DFT results

compound & symmetry & system & measured & method & remark & result \\
\hline
Ge6SnSi3C6 & Pm & -1% biaxial strain in the (001) plane & - & LDA & - & theoretical smallest direct gap 0.347 eV \\
orthorhombic In₅GaSb₆ & C222 & +1% biaxial strain in the (010) plane & - & r²SCAN & - & a-axis length 6.552 Å; b lattice parameter 19.25 Å; lattice parameter c 6.555 Å; ρ 5.521 g/cm³; mean NN distance 2.781 Å; minimum first-shell distance around Sb 2.698 Å \\
trigonal Rh₄NiCu₅ & P3m1 & +1% biaxial strain in the (0001) plane & - & HISS & - & DOS within ~0.2 eV of EF 0.286 states/eV per atom; spin polarization around the Fermi energy -13.56 %; maximum site-projected spin moment 1.434 μB \\
rhombohedral CaGa₂GeO₆ & R3̄ & - & - & r²SCAN & - & c33 163.0 GPa; c44 39.80 GPa; VRH Poisson's ratio 0.272; longitudinal sound speed in the polycrystalline material 6.743 km/s; shear sound speed (polycrystalline) 3.772 km/s; θD from elastic constants 544.9 K \\
NbCdI4 & C2/m & +2.25% shear strain between [001] and [010] & - & r2SCAN+D3(BJ) & - & DOS within ~0.2 eV of EF 0.759 states/eV per atom; strain energy 1.019 meV/atom; shear stress 0.431 GPa \\
monoclinic Ti₂SiGe & C2/m & - & - & PBEsol & - & theoretical energy gap 0.00 eV \\
trigonal TaMo₃S₂Se₄Te₂ & P3m1 & - & - & HSE06+D3(BJ) & doubtful: it includes the strain energy of another functional's geometry & E_form -0.66 eV/atom \\
hexagonal In₂SeS & P6̄m2 & -1% biaxial strain in the (0001) plane & - & SevenNet-l3i5+D3(BJ) (machine-learned potential) & - & strain energy 1.642 meV/atom; half-trace of the in-plane stress tensor (compression negative) -0.951 GPa \\
PI5 & P4/nmm & - & - & r2SCAN+D3(BJ) & - & E_form -0.18 eV/atom \\
hexagonal TiCr₂TaC₂ & P6₃/mmc & - & - & PET-OMat-S (machine-learned potential) & - & E_form -0.29 eV/atom \\
triclinic C₆Al₂Cl₁₀N₂S₄ & P1̄ & - & volume = 22.63 Å³/atom (293 K, diffraction) & r2SCAN+D3(BJ) & - & atomic volume 21.8 Å³/atom \\
Ag8Ni & I4/mmm & - & - & EAM (force field) & without LO-TO splitting & highest Γ-point phonon frequency 165 cm^-1 \\
rhombohedral NiTe₂ & R3̄m & - & - & LDA & - & DOS within ~0.2 eV of EF 0.592 states/eV per atom; mean Fermi speed 5.063 10⁵ m/s \\
triclinic VS₃ & P1̄ & +3% shear strain between [100] and [010] & - & rVV10 & - & mean NN distance 2.224 Å; minimum first-shell distance around V 2.425 Å; first-shell V bond distance (max.) 2.630 Å \\
hexagonal YCu₂Al₃ & P6/mmm & - & - & PET-OMat-S (machine-learned potential) & without LO-TO splitting & highest Γ-point phonon frequency 437 cm^-1 \\
Zr12AlGaO2 & R-3 & +1.5% biaxial strain in the (0001) plane, other dimensions held & - & OFR2 & - & DOS within ~0.4 eV of EF 0.891 states/eV per atom \\
CO2 & Pbcn & at 4.5 GPa & - & PBEsol+D3(BJ) & doubtful & harmonic mean of the directional hole effective masses 2.312 m_0 \\
Sn3VS2Se6 & P3m1 & - & - & HSE06 & - & maximum site-projected spin moment 1.441 μB \\
trigonal Co₅Al₃ & P3m1 & on the lattice of Cu5Al3 & - & HSE06 & - & DOS within ~0.2 eV of EF 0.257 states/eV per atom; spin polarization around the Fermi energy 2.03 %; maximum site-projected spin moment 2.337 μB \\
tetragonal Mn₂GeSe₄ & I4̄2m & -2.4% uniaxial strain along [001] & - & HLE16 & - & maximum site-projected spin moment 4.447 μB \\
orthorhombic KLaAs & Imm2 & - & - & PET-OMat-S (machine-learned potential) & - & atomic volume 32.0 Å³/atom \\
MgSn2O3 & C2/m & -3% biaxial strain in the (001) plane & - & HSE06+D3 & - & first-shell Mg bond distance (max.) 1.998 Å; out-of-plane strain ε⊥ for the (001) orientation 0.375 % \\
double perovskite LiLa₂NbO₆ & - & +1.2% biaxial strain in the (001) plane & - & PBEsol & - & strain energy 1.720 meV/atom; half-trace of the in-plane stress tensor (compression negative) 1.850 GPa \\
Hg6TeSe5 & P1 & - & - & HSE06 & - & theoretical energy gap 0.98 eV \\
trigonal SrCoPdO₆ & P3̄1c & - & - & HSE06 & - & net magnetic moment μ 0.33 μB per atom \\
rhombohedral La₃Au₃Bi₂AsH₃ & R3 & - & - & HSE06 & - & theoretical energy gap 0.81 eV \\
BaLaFeRuO6 & P-42c & - & - & r²SCAN & - & E_form -2.41 eV/atom \\
tetragonal Ti₈Ir & I4/mmm & - & - & MS0 & - & theoretical energy gap 0.00 eV \\
rhombohedral RbBrCl₂ & R3̄m & +2% biaxial strain in the (0001) plane, other dimensions held & - & HSE06 & - & theoretical energy gap 3.79 eV \\
rhombohedral Y₃ScO₆ & R3̄ & at 8 GPa & - & PET-OMat-S (machine-learned potential) & - & atomic volume 13.6 Å³/atom \\
trigonal Rh₂Ga₂Sn & P3̄m1 & - & - & HSE06 & doubtful & c33 265.3 GPa \\
cubic KYHfTiO₆ & F4̄3m & at 8 GPa & - & MS1 & - & harmonic mean of the directional hole effective masses 1.180 m_0 \\